DFT results

PtMg3 (Pm-3m, cubic); TM; computed VBM–CBM gap 0.00 eV
SiGeO4 (I-4, tetragonal), superlattice, 1/1 stacking; rigid-ion Morse (force field) (remark: doubtful); average volume per atom 18.9 Å³ per atom
Mo2RuPtSi2 (P21/c, monoclinic), superlattice, 2/2 stacking; r²SCAN+SOC (remark: doubtful: it includes the strain energy of another functional's geometry); formation energy from the elements -0.46 eV atom⁻¹
C15 ScAl2 (Fd-3m, cubic); r²SCAN; theoretical density 3.047 g cm⁻³; average nearest-neighbor distance 2.825 Å; a-axis lattice constant 7.555 Å; mean bond length at the Sc site for 16-fold coordination 3.167 Å; vs experimental value: density = 3.017 g/cm³ (X-ray density), a = 7.579 Å (MgCu2 type)
IrCo2Ni2 (P4/m), 1 + 1 superlattice; MS-B86bl; density of states within about 0.4 eV of the Fermi energy 1.037 states/eV per atom; spin polarization around the Fermi energy -19.76 %; largest local spin magnetic moment μ_spin 1.851 Bohr magnetons
V3Cr3Au2 (R-3, rhombohedral), superlattice, 2/2 stacking; r²SCAN; density of states within about 0.4 eV of the Fermi energy 1.202 states/eV per atom
wurtzite zinc oxide (P63mc, hexagonal); r²SCAN; VRH shear modulus G 42.00 GPa; Hill-averaged Young's modulus 115.2 GPa; C11 209.9 GPa; C12 128.8 GPa; C13 113.2 GPa; C33 221.0 GPa; vs experimental value: shear modulus = 45.5 GPa (single crystal, 298 K), Young's modulus = 120 GPa (303 K), C11 = 209.7 GPa (zincite, single crystal, 298 K), C12 = 121.1 GPa (zincite, single crystal, 298 K), C13 = 105.1 GPa (single crystal, 300 K), C33 = 210.9 GPa (single crystal, 300 K)
EuCaMgPAs (Cmc21, orthorhombic); MACE-MPA-0 (machine-learned potential); VRH shear modulus G 28.46 GPa; Hill-averaged Young's modulus 70.99 GPa; maximum phonon frequency at Γ (simulation cell) 303.1 cm⁻¹; VRH Poisson's ratio 0.247; longitudinal sound velocity v_l (polycrystalline) 4.468 km/s; transverse acoustic velocity v_T in polycrystalline form 2.589 km/s
cadmium bromide, isolated sheet, 180°-twisted bilayer, Br-on-Cd stacking; rev-vdW-DF2; interlayer binding energy of the bilayer 0.188 J/m²
HfZrFe7 (C2/m, monoclinic), superlattice, 2/2 stacking; GGA-PBEsol; formation energy from the elements -0.20 eV atom⁻¹
LaCoNi (Imma); PET-OMat-S (machine-learned potential); VRH shear modulus G 30.75 GPa; Hill-averaged Young's modulus 82.63 GPa; VRH Poisson's ratio 0.343; longitudinal sound velocity v_l (polycrystalline) 4.160 km/s; transverse acoustic velocity v_T in polycrystalline form 2.032 km/s; elastic Debye temperature θ_D 254.4 K
Mg2Sn2SbPAs2 (P1, triclinic), superlattice, 2/2 stacking; r²SCAN; average volume per atom 28.5 Å³ per atom